We ran DFT-LDA on rhombohedral Na3MnH6 (space group R-3) and found that its total magnetic moment per atom is 0.20 μB/atom.

We ran DFT (PBEsol) on orthorhombic Mg2ZnCu2O5 (space group Imm2) and found that its total magnetic moment per atom is 0.20 μB/atom.

When tetragonal LaMn2AlGaB (space group P4mm) is calculated with MS-PBEl, the total magnetic moment per atom is 0.51 μB/atom.

We ran DFT (PBEsol) on trigonal SrMn2Bi2 (space group P-3m1) (remark: not the ground state) and found that its total magnetic moment per atom is 1.74 μB/atom.

When tetragonal NiPt2 (space group I4/mmm) is calculated with LDA (VWN), the total magnetic moment per atom is 0.42 μB/atom.

We ran HSE06 hybrid DFT on Mn3HgS2Te2 (space group P3m1) (remark: not the ground state) and found that its total magnetic moment per atom is 1.88 μB/atom.

We ran DFT (PBEsol) on cubic Gd3GaO (space group Pm-3m) (remark: not the ground state) and found that its total magnetic moment per atom is 4.26 μB/atom.

When monoclinic K2CoF2Br2 (space group C2/m) (+1% biaxial strain in the (001) plane) is calculated with optB88-vdW, the total magnetic moment per atom is 0.43 μB/atom.

When tetragonal Co4Zn (space group I4/m) (at 16 GPa) is calculated with r2SCAN meta-GGA, the total magnetic moment per atom is 1.36 μB/atom.

When L12 Ni3Fe (-3% uniaxial strain along [110]) is calculated with DFT (PBEsol), the total magnetic moment per atom is 1.17 μB/atom. Measurements on unstrained Ni3Fe (Pm-3m) find a saturation moment per atom of 1.183 μB (magnetic induction).

When Mn2Pd3Cu (space group P4/mmm) is calculated with BEEF-vdW, the total magnetic moment per atom is 0.00 μB/atom.

We ran DFT (PBEsol) on cubic Mn2FeIn (space group F-43m) (remark: not the ground state) and found that its total magnetic moment per atom is 1.75 μB/atom.

We ran LDA+U on cubic Pb2MnTeO6 (space group Fm-3m) (remark: not the ground state) and found that its total magnetic moment per atom is 0.50 μB/atom.

We ran r2SCAN meta-GGA on AgErS2 (space group R-3m) (on the lattice of KErS2) (remark: doubtful: the cell isn't fully relaxed) and found that its total magnetic moment per atom is 0.75 μB/atom.

When D03 Fe3Ge (-1.2% uniaxial strain along [111]) is calculated with r2SCAN+rVV10, the total magnetic moment per atom is 1.76 μB/atom. Measurements on unstrained Fe3Ge (Fm-3m) find a saturation moment per atom of 1.323 μB (saturation magnetisation).

We ran HSE06 hybrid DFT on trigonal PbRuTeO6 (space group P312) (at 2.5 GPa) and found that its total magnetic moment per atom is 0.22 μB/atom.